Computed values

Task: estimate the PBE result for α-germanium monotelluride.
Answer: volume 28 Å³ per atom
In experiments on GeTe (Fm-3m), the volume is 27.27 Å³/atom (diffraction).

Task: estimate the PBE result for Cs2MnNiI6 [P-3m1, #164] (-1.2% [1-100] uniaxial strain).
Answer: volume 41 Å³ per atom

Task: estimate the PBE result for wurtzite InAs [P63mc] (-1% uniaxial strain along [1-100]).
Answer: volume 30 Å³ per atom
When unstrained InAs (F-43m) is measured, the volume is 27.79 Å³/atom (diffraction).

Q: What does LDA give for PdNiSi [F-43m, #216]?
A: The volume is 14 Å³ per atom.

Q: What does PBE give for CrVS4 [Cmmm, #65]?
A: The volume is 18 Å³ per atom.

Q: What does MACE-MPA-0 (machine-learned potential) give for Y3Si6N11 [P4bm] (-1% biaxial strain in the (001) plane)?
A: The volume is 12 Å³ per atom.

Q: What does LDA give for In3GaN4 [Pm] (+1.5% biaxial strain in the (001) plane)?
A: The volume is 14 Å³ per atom.

Task: estimate the PBEsol result for W4Ta3 [C2/m, #12].
Answer: volume 16 Å³ per atom

Task: estimate the PBE result for Pr2FeB2 [Pnma, #62].
Answer: volume 19 Å³ per atom

Task: estimate the PET-OMat-S (machine-learned potential) result for MoTi3NbN5 [I4mm].
Answer: volume 10 Å³ per atom

Q: What does PBE give for CTiO4 [R-3m] (at 8 GPa)?
A: The volume is 15 Å³ per atom.

Q: What does PBEsol give for CsTlTiF6 [P3m1, #156] (-1% [11-20] uniaxial strain)?
A: The volume is 18 Å³ per atom.